Simulation summary

Compound, Symmetry, Case, experimental value, Theory, Remark, Result
PtCuAl2, P2/m, -, -, revPBE, doubtful: it includes the strain energy of another functional's geometry, E_f -0.45 eV/atom
NbRh, No. 123, -, volume 15.38 Å³/atom (diffraction), MACE-MPA-0 (machine-learned potential), -, average volume per atom 16.0 Å³/atom
W, Fm-3m, -, -, PBE, doubtful: the cell is unstable against strain in DFT, second-order elastic constant C11 58.15 GPa; second-order elastic constant C12 399.5 GPa; second-order elastic constant C44 -149.5 GPa
TaNb5N6, Pmm2, -, -, PET-OMat-S (machine-learned potential), -, E_f -1.16 eV/atom
Ca2Mg2OF6, No. 59, +2% (001) biaxial strain, -, MACE-MPA-0 (machine-learned potential), -, strain energy Es 4.423 meV atom⁻¹; mean biaxial stress (tension positive) 2.620 GPa
Na2H2OTe, No. 6, uniaxially strained by -1% along [010], -, MACE-MPA-0 (machine-learned potential), -, average volume per atom 18.6 Å³/atom
MgSnO2, No. 74, uniaxially strained by -1.2% along [010], -, PET-OMAD-S+D3(BJ) (machine-learned potential), -, average volume per atom 15.2 Å³/atom
BaMnSb2, No. 139, "uniaxial [001] strain of +1.5%, laterally clamped", -, MACE-MPA-0 (machine-learned potential), -, strain energy Es 1.418 meV atom⁻¹; uniaxial stress (tension positive) 0.983 GPa
GaIn3N4, P3m1, +5.4% shear strain between [11-20] and [0001], -, PBE+SOC, -, strain energy Es 6.423 meV atom⁻¹; shear stress 2.488 GPa
BiInH6, No. 123, "P4/mmm ordering, 33% unlike pairs", -, r2SCAN, doubtful: it includes the strain energy of another functional's geometry, ΔE vs. Fm-3m order 9.093 meV atom⁻¹
Ba2HfS4, No. 139, -1.5% (100) biaxial strain, -, PBE, -, average volume per atom 27.1 Å³/atom
ordered Sn0.5Si0.5O2, No. 3, "under biaxial strain of +2.4% in the (100) plane, other dimensions fixed", -, vdW-DF-cx, -, directional harmonic mean hole mass ⟨1/mh*⟩⁻¹ 3.734 m0
2H-SiC, P63mc, "+1.5% biaxial strain in the (0001) plane, other dimensions held", unstrained SiC (phase not stated): hole mass 1 m_e, LDA, -, directional harmonic mean hole mass ⟨1/mh*⟩⁻¹ 0.620 m0; strain energy Es 8.783 meV atom⁻¹; mean biaxial stress (tension positive) 8.879 GPa
NbW2MoSe8, Pmm2, -, -, r2SCAN+D3(BJ), -, maximum first-shell W–neighbour separation r_max 2.544 angstrom
GaSb2BBi4, No. 156, -, -, PBE, -, "near-Fermi-level density of states (DOS, window half-width ≈ 0.2 eV) 0.306 states/eV per atom"
AuPb2Sn2, Ccc2, -, -, LDA, -, "near-Fermi-level density of states (DOS, window half-width ≈ 0.2 eV) 0.518 states/eV per atom"